First-principles data

Formula & Space group & Theory & Remark & Result & experiment \\
\hline
rhombohedral dichromium trisulfide & - & DFT (r2SCAN) & the magnetic order is undecided & max. atomic moment 2.65 μ_B; saturation magnetization 0.00 T; E(lowest non-FM order) − E(FM) -21 meV per magnetic atom & ordered moment = 1.82 μB (β, for Cr, 4.2 K, Cr III site) \\
YNiO3 & Pbcm & DFT (r2SCAN) & the magnetic order is undecided & max. atomic moment 0.85 μ_B; saturation magnetization 0.00 T; E(lowest non-FM order) − E(FM) -1 meV per magnetic atom & YNiO3 (monoclinic distorted perovskite, insulating state, P21/c): ordered moment = 1.4 μB (powder, for Ni) \\
gadolinium scandium oxide (Gd₅Sc₃O₁₂) & P-1 & DFT (r2SCAN) & the magnetic order is undecided & max. atomic moment 6.85 μ_B; saturation magnetization 0.31 T; E(lowest non-FM order) − E(FM) -2 meV per magnetic atom & - \\
platinum vanadium oxide (Pt₁₃V₈O₄₂) & C2/m & r²SCAN+U & the magnetic order is undecided & max. atomic moment 0.88 μ_B; saturation magnetization 0.07 T; E(lowest non-FM order) − E(FM) -1 meV per magnetic atom & - \\
CoNi3H6 & P1 & DFT (r2SCAN) & - & max. atomic moment 1.62 μ_B; saturation magnetization 0.00 T; magnitude of the spin polarisation of the Fermi-level density of states 0.00 %; E(lowest non-FM order) − E(FM) -49 meV per magnetic atom & - \\
Ti2VO6 & P42/m & r²SCANh & - & max. atomic moment 0.73 μ_B; saturation magnetization 0.00 T; E(lowest non-FM order) − E(FM) -2 meV per magnetic atom & - \\
MgTi2O4 & R3m & DFT (r2SCAN) & - & max. atomic moment 0.63 μ_B; saturation magnetization 0.00 T; magnitude of the spin polarisation of the Fermi-level density of states 0.00 %; E(lowest non-FM order) − E(FM) -11 meV per magnetic atom & - \\
nickel monosulfide & Fm-3m & DFT (r2SCAN) & - & max. atomic moment 1.23 μ_B; saturation magnetization 0.00 T; E(lowest non-FM order) − E(FM) -268 meV per magnetic atom & NiS (B8 (NiAs type), P63/mmc): ordered moment = 1.5 μB (for Ni, at 0 K) \\
HgNi₃O₂(TeO₃)₂ & R-3m & r²SCAN+U & - & max. atomic moment 1.68 μ_B; saturation magnetization 0.00 T; E(lowest non-FM order) − E(FM) -4 meV per magnetic atom & - \\
Mo₄C₁₅O₄N₃Cl₈ & Amm2 & r²SCAN+rVV10 & the magnetic order is undecided & max. atomic moment 0.08 μ_B; saturation magnetization 0.02 T; magnitude of the spin polarisation of the Fermi-level density of states 1 %; E(lowest non-FM order) − E(FM) 3 meV per magnetic atom & - \\
NiAu3O6 & C2/c & r²SCAN+U & the magnetic order is undecided & max. atomic moment 1.01 μ_B; saturation magnetization 0.07 T; E(lowest non-FM order) − E(FM) 2 meV per magnetic atom & - \\
monoclinic tungsten dioxide & - & r²SCAN+U & - & max. atomic moment 0.64 μ_B; saturation magnetization 0.00 T; E(lowest non-FM order) − E(FM) -46 meV per magnetic atom & - \\
WIrGe3 & P-4c2 & r²SCAN+rVV10 & the magnetic order is undecided & max. atomic moment 0.43 μ_B; saturation magnetization 0.09 T; magnitude of the spin polarisation of the Fermi-level density of states 17 %; E(lowest non-FM order) − E(FM) 1 meV per magnetic atom & - \\
gallium chromium fluoride (GaCrF₆) & R-3 & r²SCAN+U & - & max. atomic moment 2.42 μ_B; saturation magnetization 0.38 T; E(lowest non-FM order) − E(FM) 1 meV per magnetic atom & - \\
titanium vanadium nitride (Ti₂VN₃) & P-3m1 & DFT (r2SCAN) & - & max. atomic moment 1.35 μ_B; saturation magnetization 0.00 T; magnitude of the spin polarisation of the Fermi-level density of states 0.00 %; E(lowest non-FM order) − E(FM) -186 meV per magnetic atom & - \\
NiRh2O4 & Imma & r²SCAN+U & - & max. atomic moment 1.63 μ_B; saturation magnetization 0.00 T; E(lowest non-FM order) − E(FM) -5 meV per magnetic atom & - \\
iron cobalt boride (FeCoB₂) & Pmn2₁ & DFT (r2SCAN) & - & max. atomic moment 1.86 μ_B; saturation magnetization 0.49 T; magnitude of the spin polarisation of the Fermi-level density of states 58 %; E(lowest non-FM order) − E(FM) 8 meV per magnetic atom & - \\
FeCo2 & P-3m1 & DFT (r2SCAN) & - & max. atomic moment 2.99 μ_B; saturation magnetization 2.31 T; magnitude of the spin polarisation of the Fermi-level density of states 68 %; E(lowest non-FM order) − E(FM) 287 meV per magnetic atom & - \\
copper nickel manganese oxide (Cu₂NiMnO₄) & C2/c & DFT (r2SCAN) & - & max. atomic moment 2.55 μ_B; saturation magnetization 0.00 T; E(lowest non-FM order) − E(FM) -24 meV per magnetic atom & - \\
lithium nickel oxide (Li₂Ni₃O₅) & R-3m & DFT (r2SCAN) & the magnetic order is undecided & max. atomic moment 1.29 μ_B; saturation magnetization 0.55 T; magnitude of the spin polarisation of the Fermi-level density of states 100 %; E(lowest non-FM order) − E(FM) 4 meV per magnetic atom & - \\
copper gold oxide (CuAu₂O₄) & I4₁/a & r²SCAN+U & the magnetic order is undecided & max. atomic moment 0.67 μ_B; saturation magnetization 0.14 T; E(lowest non-FM order) − E(FM) 1 meV per magnetic atom & - \\
ThMn3CoP12 & R-3 & DFT (r2SCAN) & the magnetic order is undecided & max. atomic moment 2.02 μ_B; saturation magnetization 0.10 T; magnitude of the spin polarisation of the Fermi-level density of states 84 %; E(lowest non-FM order) − E(FM) 0.0 meV per magnetic atom & - \\
FGaT & P6₃/mmc & DFT-PBEsol & the magnetic order is undecided & max. atomic moment 2.20 μ_B; saturation magnetization 0.60 T; magnitude of the spin polarisation of the Fermi-level density of states 42 %; E(lowest non-FM order) − E(FM) 2 meV per magnetic atom & ordered moment = 1.76 μB (for Fe, 2 K, saturation magnetisation), saturation moment per atom = 0.8403 μB (single crystal, 3 K, vibrating sample magnetometry) \\
bixbyite Ti2O3 & Ia-3 & r²SCAN+U & - & max. atomic moment 0.73 μ_B; saturation magnetization 0.42 T; E(lowest non-FM order) − E(FM) 4 meV per magnetic atom & - \\